First-principles data

r²SCAN+rVV10 predicts that EuSb2Zn2 in P-3m1, trigonal has a B_0 of 52 GPa.

r²SCAN gives HfCu2 in P6/mmm a B_0 of 142 GPa.

r²SCAN+rVV10 gives Tl6WO12 in R-3 a B_0 of 146 GPa.

r²SCAN+rVV10 gives K2PbTe2 in Cmc2_1, orthorhombic a B_0 of 15 GPa.

r²SCAN+rVV10 gives calcium ferrite-type CaAl2O4 in Pnma, orthorhombic a B_0 of 209 GPa.

r²SCAN gives CuFe2Li3O6 in C2/m, monoclinic a B_0 of 131 GPa.

When InAs (F-43m) is measured, the bulk modulus is 58 GPa. r²SCAN+rVV10 predicts that InAs (indium arsenide) has a B_0 of 60 GPa.

r²SCAN gives CuAl2AsSe2 in I-4m2 a B_0 of 73 GPa.

r²SCAN predicts that BeCa7O32Zr12 in Cm, monoclinic has a B_0 of 107 GPa.

r²SCAN+rVV10 predicts that As2K2Si in Ibam, orthorhombic has a B_0 of 26 GPa.

r²SCAN+U+rVV10 gives AlCrO3 in P2_1/m, monoclinic a B_0 of 165 GPa.

r²SCAN predicts that LuN3Sc2 in P-3m1, trigonal has a B_0 of 203 GPa.

r²SCAN gives ZrAg20Au15 in Pmm2 a B_0 of 122 GPa.

r²SCAN gives CCa2Ni6Si in R-3m, rhombohedral a B_0 of 138 GPa.

r²SCAN predicts that PmAu5 in F-43m has a B_0 of 130 GPa.

r²SCAN predicts that Ba8O32Sr23V in P4/mmm, tetragonal has a B_0 of 88 GPa.